Calculated properties

α-magnesium pyrovanadate, -2% uniaxial deformation along [010]; r2SCAN; volume 11.6 Å³ per atom [experiment: unstrained Mg2V2O7 (P21/c): volume = 11.74 Å³/atom (diffraction)]
GaAlIr2Fe2Hf2 (P-4m2); LDA (remark: doubtful: it includes the strain energy of another functional's geometry); energy of formation -0.69 eV per atom
InPd2Zn (P4/mmm); RPA@r²SCAN (remark: doubtful: it includes the strain energy of another functional's geometry); energy of formation -0.60 eV per atom
V2LiNaS4 (P-3m1); HSE06; energy of formation -1.24 eV per atom
AlInSb2 (R3m), (0001) biaxial strain, ε = +1%; mBJ; hole mass (harmonic mean over directions) 0.145 m_e
La4H11F (Cm); r2SCAN; energy of formation -0.99 eV per atom
LaCoSnN (P4/nmm); MACE-MPA-0 (machine-learned potential); energy of formation -0.56 eV per atom
Pt14VNb (Imm2); SevenNet-0 (machine-learned potential) (remark: without LO-TO splitting); top optical phonon 157 cm⁻¹